Task: estimate the RPBE result for Ni9PtMn2 (P4/mmm, #123) (remark: doubtful: it includes the strain energy of another functional's geometry).
Answer: ΔHf -0.06 eV/atom

Task: estimate the r2SCAN+rVV10 result for PbIrTh (P-62m, #189).
Answer: ΔHf -0.74 eV/atom

Q: What does GGA-PBEsol give for CoMnB2P2 (Pm, #6)?
A: The ΔHf is -0.16 eV/atom.

Q: What does GGA-PBE give for ordered W0.5Mo0.5Se1.75Te0.25 (P3m1, #156) (remark: doubtful: it includes the strain energy of another functional's geometry)?
A: The ΔHf is -0.54 eV/atom.

Task: estimate the PET-OMat-S (machine-learned potential) result for ordered AgIn0.5Ga0.5Te2 (Aem2, #39).
Answer: ΔHf -0.27 eV/atom

Q: What does DFT-LDA give for Sn2Ag5Zr (Pmm2, #25)?
A: The ΔHf is -0.08 eV/atom.

Task: estimate the GGA-PBEsol result for ZnCd2Te3 (Cc, #9).
Answer: ΔHf -0.38 eV/atom

Q: What does MACE-MPA-0 (machine-learned potential) give for TaCo6GeSi (P-6, #174)?
A: The ΔHf is -0.11 eV/atom.

Q: What does GGA-PBE give for MoLa2N2O2 (P-6m2, #187)?
A: The ΔHf is -1.61 eV/atom.

Task: estimate the SevenNet-l3i5 (machine-learned potential) result for ZrAl2BaO6 (I-42m, #121).
Answer: ΔHf -2.86 eV/atom

Q: What does DFT-LDA give for Al2B2N3As (P3m1, #156) (remark: doubtful: it includes the strain energy of another functional's geometry)?
A: The ΔHf is -0.90 eV/atom.

Task: estimate the GGA-PBE result for Hf2NTe (Pmm2).
Answer: ΔHf -0.67 eV/atom

Task: estimate the rev-vdW-DF2 result for NbReS2Se2 (P3m1).
Answer: ΔHf -0.66 eV/atom

Q: What does GGA-PBEsol give for SrGe2 (P-3m1)?
A: The ΔHf is -0.60 eV/atom.

Q: What does GGA-PBE give for Li2MgNb2O7 (I4/mmm)?
A: The ΔHf is -2.41 eV/atom.

Task: estimate the GGA-PBEsol result for wurtzite HgSe.
Answer: ΔHf -0.23 eV/atom
When HgSe (F-43m) is measured, the formation enthalpy is -10.4 kcal/mol (298 K).

Q: What does PW91 give for CuAgNi (P3m1, #156) (remark: doubtful: it includes the strain energy of another functional's geometry)?
A: The ΔHf is 0.18 eV/atom.

Q: What does PBE+U give for HgEuSe2 (Pmc21, #26)?
A: The ΔHf is -1.32 eV/atom.

Task: estimate the r²SCAN result for Zn3Cd2MgO6 (P3m1, #156) (remark: doubtful: it includes the strain energy of another functional's geometry).
Answer: ΔHf -1.66 eV/atom

Task: estimate the WC result for CuLaSrO4 (Cmmm, #65) (remark: doubtful: it includes the strain energy of another functional's geometry).
Answer: ΔHf -2.32 eV/atom

Task: estimate the PET-OMAD-S (machine-learned potential) result for CsCl-type TiRu.
Answer: ΔHf -0.75 eV/atom
In the lab, TiRu (Pm-3m) shows a formation enthalpy of -154 kJ/mol (by calorimetry).

Q: What does GGA-PBEsol give for TiNb3O8 (Cmmm, #65) (remark: doubtful: it includes the strain energy of another functional's geometry)?
A: The ΔHf is -2.73 eV/atom.

Task: estimate the PBE+U result for HfGd2O5 (Cmcm, #63).
Answer: ΔHf -3.93 eV/atom

Q: What does r²SCAN give for SnZrBa2O6 (Fm-3m, #225)?
A: The ΔHf is -3.10 eV/atom.

Task: estimate the optB88-vdW result for SnCdTe2 (P-6m2, #187).
Answer: ΔHf -0.12 eV/atom

Q: What does PET-OMat-S (machine-learned potential) give for ScZn3C2 (P6/mmm)?
A: The ΔHf is 0.70 eV/atom.

Q: What does r2SCAN+rVV10 give for PtHfS4 (P3m1, #156)?
A: The ΔHf is -1.19 eV/atom.

Q: What does RPBE give for W2LaLiS8 (I-4, #82) (remark: doubtful: it includes the strain energy of another functional's geometry)?
A: The ΔHf is -0.80 eV/atom.

Q: What does GGA-PBE give for TiYO3 (P63/mmc, #194)?
A: The ΔHf is -3.22 eV/atom.

Q: What does SevenNet-l3i5 (machine-learned potential) give for ordered Sn0.1Si0.9 (I-4m2, #119)?
A: The ΔHf is 0.07 eV/atom.

Q: What does DFT-LDA give for TaPbS2 (P63/mmc)?
A: The ΔHf is -1.04 eV/atom.

Task: estimate the BLYP result for TiMoRu3Ni3 (P4mm) (remark: doubtful: it includes the strain energy of another functional's geometry).
Answer: ΔHf -0.17 eV/atom